DFT results

Crystal  Space group  Case  Method  V/N [Å3/atom]  observed
blue gold (AuIn2)  -  (001)-plane biaxial strain: +0.8%  DFT-PBEsol  23  unstrained AuIn2 (Fm-3m): volume 22.91 Å³/atom (diffraction)
rock-salt hafnium(IV) carbide  -  +1.5% strain applied along the [001] axis  PET-OMAD-S (machine-learned potential)  12  -
lanthanum nickel borocarbide  #139  -  BLYP  12  -
dolomite-type MgCdC2O6  R-3  -  PET-OMAD-S (machine-learned potential)  10  volume 10.30 Å³/atom (diffraction)
sodium azide  #166  at 7.5 GPa  PET-OMAD-S (machine-learned potential)  12  -
ordered YZn0.5Hg0.5  #225  -  DFT (LDA)  23  -
PbSb2O6-type strontium metaantimonate  #162  -  PET-OMAD-S (machine-learned potential)  15  volume 14.35 Å³/atom (294 K, diffraction)
Zn2HgSeTe2  #119  -  PET-OMAD-S (machine-learned potential)  28  -
TiHfSiGe  #35  -  PET-OMAD-S (machine-learned potential)  16  -
TlSbTe2  R-3m  -  PET-OMAD-S (machine-learned potential)  32  volume 32.93 Å³/atom (diffraction)
BaGa2H2  #164  -  DFT-PBEsol  17  volume 17.40 Å³/atom (diffraction)
Al3PAs2  #156  -  TPSS  22  -
rock-salt HfN  Fm-3m  -  DFT-PBEsol  11  volume 11.53 Å³/atom (diffraction)
rock-salt zirconium(III) nitride  -  at 10 GPa  DFT-PBEsol  11  ZrN (Fm-3m) at ambient pressure: volume 11.99 Å³/atom (diffraction)
calcium difluoride  #225  -  DFT-PBEsol  13  volume 13.58 Å³/atom (diffraction)
LaCd  R-3m  -  DFT-r2SCAN  30  LaCd (Pm-3m): volume 29.89 Å³/atom (diffraction)
Lu  P63/mmc  at 8 GPa  DFT-PBE  26  Lu (P63/mmc) at ambient pressure: volume 29.69 Å³/atom (diffraction)
ordered Mg0.5Zn0.5O  #160  +2.25% strain applied along the [11-20] axis  PBE+D3  12  -
TaWC  #156  -  DFT-r2SCAN  13  -
Cu3Au-type ZrIr3  -  (001)-plane biaxial strain: +1.5%  DFT (LDA)  15  unstrained ZrIr3 (Pm-3m): volume 15.29 Å³/atom (diffraction)
breithauptite (nickel monoantimonide)  #194  at 20 GPa  PET-OMat-S (machine-learned potential)  15  NiSb (P63/mmc) at ambient pressure: volume 17.28 Å³/atom (diffraction)
WTiC2  #115  -  DFT-PBEsol  13  -
LiBGeO4  #82  -  PET-MAD-S 1.6 (machine-learned potential)  10  volume 9.99 Å³/atom (diffraction)
elemental tantalum  #229  at 8 GPa  EAM (force field)  17  Ta (Im-3m) at ambient pressure: volume 18.01 Å³/atom (diffraction)
cubic Laves phase LuAl2  -  -  DFT-PBEsol  19  -
Ge3C  #115  -  DFT-PBEsol  17  -
Hf2Ni  #140  -  DFT (LDA)  17  volume 17.95 Å³/atom (diffraction)
AlWRuC  #187  -  PET-MAD-S 1.6 (machine-learned potential)  12  -
zinc-blende gallium monoarsenide  -  -  r²SCAN+D3(BJ)  23  volume 22.59 Å³/atom (diffraction)
titanium(II) oxide  #187  -  PW91  10  TiO (Fm-3m): volume 9.89 Å³/atom (diffraction)
carbon  #227  at 15 GPa  PET-OMAD-S (machine-learned potential)  5  C (Fd-3m) at ambient pressure: volume 5.67 Å³/atom (323 K, diffraction)
LaAgSb2  #129  at 8 GPa  PET-OMAD-S (machine-learned potential)  23  -